Simulation summary

With DFT-LDA, we obtain for HfZrVN3 (P-3m1, #164) (P-3m1 chemical order, 0% hetero-pairs) a DOS near E_F (about ±0.4 eV) of 0.508 states/eV per atom.

Calculations on Al2Te3 (R3) with GGA-PBEsol (remark: doubtful) yield an electron effective mass m* of 0.29 m_0.

Calculations on Au (Im-3m, #229) with r²SCAN yield a cell volume per atom of 17.7 Å3/atom. In experiments on Au (Fm-3m), the volume is 16.88 Å³/atom (293 K, diffraction).

With PET-OMAD-S (machine-learned potential), we obtain for K3Cl2Br (I4/mmm, #139) a cell volume per atom of 32.1 Å3/atom.

With revTPSS, we obtain for AuBiF4 (Cmmm, #65) an electron effective mass m* of 0.66 m_0.

Calculations on YBO3 (Pnma) (at 3 GPa) with PET-OMat-S (machine-learned potential) yield a cell volume per atom of 10.7 Å3/atom. Experimentally, YBO3 (Cmcm) at ambient pressure has a volume of 10.89 Å³/atom (diffraction).

With HSE06@PBE, we obtain for Ba2BiTaO6 (Pmm2) a computed direct gap E_g,dir of 3.387 eV. Experimentally, Ba2BiTaO6 (R-3) has a band gap of 3.2 eV (film, 40 nm, optical absorption).

Calculations on Ga2SbF (P-6m2, #187) with rev-vdW-DF2 yield a formation energy per atom of -0.64 eV per atom.